rhombohedral HgCrF$_{6}$ (mercury chromium fluoride) (space group R$\bar{3}$, No. 148)
functional: r2SCAN
lattice constant a: 5.070 Å
lattice constant c: 14.32 Å
density: 5.729 g/cm³
mean distance to the nearest neighbour: 1.894 Å
experiment: a = 5.128, c = 14.265 Å (diffraction)

cubic intermetallic ScNi$_{2}$ (space group Fd$\bar{3}$m, No. 227)
functional: r2SCAN
lattice constant a: 6.848 Å
density: 6.715 g/cm³
mean distance to the nearest neighbour: 2.560 Å
shortest distance from Sc to its first shell of neighbours: 2.839 Å
longest distance from Sc to its first shell of neighbours: 2.965 Å
experiment: a = 6.926 Å (C15 Cu2Mg type)

LaNiRhSn2 (space group P4/nmm), -3% biaxial strain in the (001) plane
functional: r2SCAN
lattice constant a: 4.320 Å
lattice constant c: 10.90 Å
density: 8.787 g/cm³
mean distance to the nearest neighbour: 2.721 Å
shortest distance from Sn to its first shell of neighbours: 2.547 Å
longest distance from Sn to its first shell of neighbours: 2.613 Å

rhombohedral intermetallic YCo$_{3}$ (space group R$\bar{3}$m, No. 166), under uniaxial strain of +1.6% in the [0001] direction
functional: PBEsol
lattice constant a: 4.876 Å
lattice constant c: 24.43 Å
density: 7.895 g/cm³
mean distance to the nearest neighbour: 2.522 Å
shortest distance from Co to its first shell of neighbours: 2.409 Å
longest distance from Co to its first shell of neighbours: 2.526 Å
experiment: unstrained YCo3 (PuNi3 type, R-3m): a = 5.004, c = 24.36 Å (powder, Debye-Scherrer X-ray diffraction)

monoclinic ordered BiSbS$_{0.5}$Te$_{2.5}$ (space group P2/m, No. 10)
functional: HSE06+D3
lattice constant a: 7.358 Å
lattice constant b: 4.253 Å
lattice constant c: 10.50 Å
density: 6.926 g/cm³
mean distance to the nearest neighbour: 2.996 Å
β of the conventional cell: 103.6 °

tetragonal ZrVGe (zirconium vanadium germanide) (space group I4/mmm, No. 139)
functional: r2SCAN
lattice constant a: 3.735 Å
lattice constant c: 14.52 Å
density: 7.041 g/cm³
mean distance to the nearest neighbour: 2.659 Å
experiment: a = 3.754, c = 14.488 Å (powder X-ray diffraction)

tetragonal CaAgZnSi$_{2}$ (calcium silver zinc silicide) (space group I$\bar{4}$m2, No. 119)
functional: r2SCAN
lattice constant a: 4.190 Å
lattice constant c: 10.48 Å
density: 4.865 g/cm³
mean distance to the nearest neighbour: 2.583 Å

TiSn3S8 (space group P3m1), -2% uniaxial strain along [1-100]
functional: r2SCAN+D3(BJ)
lattice constant a: 3.554 Å
lattice constant c: 23.75 Å
density: 4.170 g/cm³
mean distance to the nearest neighbour: 2.508 Å
shortest distance from Ti to its first shell of neighbours: 2.440 Å
longest distance from Ti to its first shell of neighbours: 2.467 Å

ScSb$_{3}$Se$_{4}$Te$_{2}$, 2D sheet, in-plane uniaxial ε = +1%, ⊥ shortest lattice translation
functional: r2SCAN
lattice constant a: 4.056 Å
lattice constant b: 7.225 Å
mean distance to the nearest neighbour: 2.784 Å
height between the outermost atoms: 6.856 Å
shortest distance from Se to its first shell of neighbours: 2.675 Å
longest distance from Se to its first shell of neighbours: 3.258 Å

monoclinic C$_{12}$H$_{14}$N$_{4}$O$_{2}$ (space group P2$_{1}$/c, No. 14), P = 6 GPa
functional: HSE06+D3
lattice constant a: 7.860 Å
lattice constant b: 7.711 Å
lattice constant c: 8.727 Å
density: 1.792 g/cm³
mean distance to the nearest neighbour: 1.146 Å
shortest distance from C to its first shell of neighbours: 1.074 Å
experiment: C12H14N4O2 (P21/c): a = 8.165, b = 8.7 Å (288 K, X-ray diffraction, on the paper's own axes)

trigonal Ba$_{3}$SrIr$_{2}$O$_{9}$ (barium strontium iridium oxide) (space group P$\bar{3}$m1, No. 164)
functional: r2SCAN
lattice constant a: 5.804 Å
lattice constant c: 8.117 Å
density: 7.208 g/cm³
mean distance to the nearest neighbour: 2.155 Å

orthorhombic intermetallic AgIn$_{5}$ (space group Cmmm, No. 65), +1.6% equibiaxial strain in (100)
functional: r2SCAN
lattice constant a: 4.470 Å
lattice constant b: 14.29 Å
lattice constant c: 4.634 Å
density: 7.652 g/cm³
mean distance to the nearest neighbour: 3.192 Å
shortest distance from Ag to its first shell of neighbours: 3.173 Å

Y2Pt2In (space group P4/mbm), +3% biaxial strain in the (001) plane
functional: r2SCAN
lattice constant a: 7.999 Å
lattice constant c: 3.544 Å
density: 10.00 g/cm³
mean distance to the nearest neighbour: 2.943 Å
shortest distance from Y to its first shell of neighbours: 2.893 Å
longest distance from Y to its first shell of neighbours: 2.986 Å

orthorhombic PbAg$_{2}$GeO$_{4}$ (space group I222, No. 23), P = 16 GPa
functional: r2SCAN
lattice constant a: 5.728 Å
lattice constant b: 5.855 Å
lattice constant c: 6.219 Å
density: 8.910 g/cm³
mean distance to the nearest neighbour: 1.964 Å
shortest distance from Ag to its first shell of neighbours: 2.202 Å

Tl2WBr6 (space group Fm-3m)
functional: r2SCAN
lattice constant a: 10.34 Å
density: 6.442 g/cm³
mean distance to the nearest neighbour: 2.769 Å
shortest distance from W to its first shell of neighbours: 2.516 Å
longest distance from W to its first shell of neighbours: 2.516 Å

orthorhombic C$_{14}$H$_{8}$ClNO$_{2}$ (space group P2$_{1}$2$_{1}$2$_{1}$, No. 19), P = 4.5 GPa
functional: r2SCAN+D3(BJ)
lattice constant a: 6.541 Å
lattice constant b: 6.580 Å
lattice constant c: 20.71 Å
density: 1.920 g/cm³
mean distance to the nearest neighbour: 1.181 Å
shortest distance from Cl to its first shell of neighbours: 1.722 Å
experiment: C14H8ClNO2 (P212121): a = 6.819, b = 7.706, c = 21.749 Å (294 K, diffraction, on the paper's own axes)

zinc-blende InSb (space group F-43m)
functional: r2SCAN
lattice constant a: 6.559 Å
density: 5.570 g/cm³
mean distance to the nearest neighbour: 2.840 Å
experiment: a = 6.48 Å (300 K), density = 5.775 g/cm³ (cubic, 300 K)

trigonal intermetallic Ti$_{3}$IrCo$_{2}$ (space group P$\bar{3}$m1, No. 164)
functional: PBEsol
lattice constant a: 4.237 Å
lattice constant c: 10.37 Å
density: 9.345 g/cm³
mean distance to the nearest neighbour: 2.545 Å

orthorhombic intermetallic TaRhCoPt (space group Pmmm, No. 47)
functional: PBEsol
lattice constant a: 3.736 Å
lattice constant b: 3.822 Å
lattice constant c: 3.863 Å
density: 16.19 g/cm³
mean distance to the nearest neighbour: 2.673 Å
shortest distance from Ta to its first shell of neighbours: 2.673 Å

Ir3CuAl4 (space group P4/mmm)
functional: r2SCAN
lattice constant a: 2.972 Å
lattice constant c: 12.04 Å
density: 11.68 g/cm³
mean distance to the nearest neighbour: 2.580 Å

rhombohedral ordered Cd$_{0.375}$Zn$_{0.625}$Se$_{0.5}$Te$_{0.5}$ (space group R3m, No. 160), under uniaxial strain of -1.5% in the [0001] direction
functional: r2SCAN
lattice constant a: 4.294 Å
lattice constant c: 83.42 Å
density: 5.575 g/cm³
mean distance to the nearest neighbour: 2.566 Å
shortest distance from Te to its first shell of neighbours: 2.611 Å
longest distance from Te to its first shell of neighbours: 2.806 Å

monoclinic K$_{4}$LiCuAsSb (space group Cm, No. 8)
functional: HSE06
lattice constant a: 8.106 Å
lattice constant b: 10.33 Å
lattice constant c: 6.076 Å
density: 2.765 g/cm³
mean distance to the nearest neighbour: 2.931 Å
β of the conventional cell: 92.01 °

cubic intermetallic TaPt$_{3}$ (space group Pm$\bar{3}$m, No. 221)
functional: r2SCAN
lattice constant a: 3.975 Å
density: 20.26 g/cm³
mean distance to the nearest neighbour: 2.811 Å
shortest distance from Ta to its first shell of neighbours: 2.811 Å
longest distance from Ta to its first shell of neighbours: 2.811 Å

orthorhombic Sc$_{4}$TeS$_{2}$ (space group Cmcm, No. 63), +1% equibiaxial strain in (010)
functional: r2SCAN
lattice constant a: 3.789 Å
lattice constant b: 12.09 Å
lattice constant c: 12.61 Å
density: 4.271 g/cm³
mean distance to the nearest neighbour: 2.574 Å
shortest distance from Sc to its first shell of neighbours: 2.495 Å